Simulation summary

Sn2SeCTe5 [P3m1] by HSEsol (remark: doubtful: the step to a band edge, which was taken from another method's bands, may not hold here) → calculated band-gap energy 0.00 eV
orthorhombic LuCrO3, at 3 gigapascals by r2SCAN (remark: not the ground state) → calculated band-gap energy 2.30 eV
Pb2HfSnO6 [Pmm2], (010)-plane biaxial strain: +2% by HSE06@PBE → calculated band-gap energy 3.88 eV
Nb2Mo2SSe7 [P3m1] by PBE+rVV10L → calculated band-gap energy 0.00 eV
Sn4S5Se3 [Cm], at 2 gigapascals by r2SCAN+rVV10 → calculated band-gap energy 0.70 eV; vs measured: SnS1.25Se0.75 (alloy, P-3m1) at ambient pressure: optical gap = 1.71 eV (300 K, piezoreflectance)
AlIn5P6 [Cm] by PBE+D3(BJ) → calculated band-gap energy 0.85 eV
GeBi3SbSe7 [P3m1] by LDA (remark: doubtful: the gap is so narrow that the bands may be crossed or inverted) → calculated band-gap energy 0.13 eV
Al4HfTiO10 [Amm2], (001)-plane biaxial strain: -2.4% by LAK → calculated band-gap energy 3.79 eV